Simulation summary

When Cd3Se2Te [Imm2] is calculated with r²SCAN, the theoretical band gap is 0.91 eV. When PdIn [Pm-3m] is calculated with TM, the theoretical band gap is 0.00 eV. Experimentally, it has a band gap of 0 eV (B2, a metal, no gap). When Sr2GeN2F2 [P-3m1] is calculated with TASK, the theoretical band gap is 3.19 eV. We ran evGW0@PBEsol on rocksalt BeO and found that its theoretical band gap is 11.16 eV. Experiment gives BeO (P63mc) a band gap of 10.6 eV. We ran DSH on SrAu2O2 [I41/amd] and found that its theoretical band gap is 3.09 eV. We ran DD-r2SCANH on Cu2InScO4 [P2/m] and found that its theoretical band gap is 3.05 eV. We ran LDA (VWN) on ZrAuAl2 [P4/mmm] and found that its theoretical band gap is 0.00 eV. We ran r2SCAN+rVV10 on Ca2LaTaO6 [R-3] and found that its theoretical band gap is 4.25 eV. We ran optB88-vdW on CdPbBr6 [R-3] (remark: doubtful: the gap is so narrow that the bands may be crossed or inverted) and found that its theoretical band gap is 0.03 eV. When RbAgZrF6 [P312] is calculated with HSE06, the theoretical band gap is 5.39 eV. We ran HSE06 on Cd2HgSTe2 [Cm] and found that its theoretical band gap is 0.88 eV. When GeSi3 [P-4m2] (at 1.5 GPa) is calculated with GFN1-xTB (tight binding) (remark: doubtful: the gap is so narrow that the bands may be crossed or inverted), the theoretical band gap is 0.11 eV. We ran MVS on Mg2LaNbO6 [R3] and found that its theoretical band gap is 4.20 eV. We ran N12-SX on GaBrCl2 [P1] (in the InBrCl2 lattice) and found that its theoretical band gap is 3.81 eV. When MgAg2Te2 [P-3m1] is calculated with r2SCANh, the theoretical band gap is 1.49 eV. We ran HSE06 on Rb2Ag2ThO4 [C2/m] (in the Rb2Na2ThO4 lattice) and found that its theoretical band gap is 2.49 eV. We ran evGW@r2SCAN on CaAl2TiO6 [R3] and found that its theoretical band gap is 6.89 eV. When LaOF [P4/nmm] is calculated with r²SCAN, the theoretical band gap is 2.83 eV. We ran HSE06 on Na4Br3Cl [Amm2] and found that its theoretical band gap is 5.34 eV. When HfNi5Al4 [P4/mmm] is calculated with r2SCAN+rVV10, the theoretical band gap is 0.00 eV. When ZrAuF6 [P-1] is calculated with r2SCAN+D3(BJ), the theoretical band gap is 0.00 eV. When moncheite (PtTe2) is calculated with optB88-vdW, the theoretical band gap is 0.00 eV. Experimentally, PtTe2 (1T monolayer, P-3m1) has a band gap of 0.51 eV (monolayer, film, scanning tunneling spectroscopy). We ran LDA+SOC on Cd2PtAg [P4/mmm] and found that its theoretical band gap is 0.00 eV. When tetragonal BaO2 [I4/mmm] ((110) plane strained biaxially by -4.5%) is calculated with PBEsol, the theoretical band gap is 2.02 eV.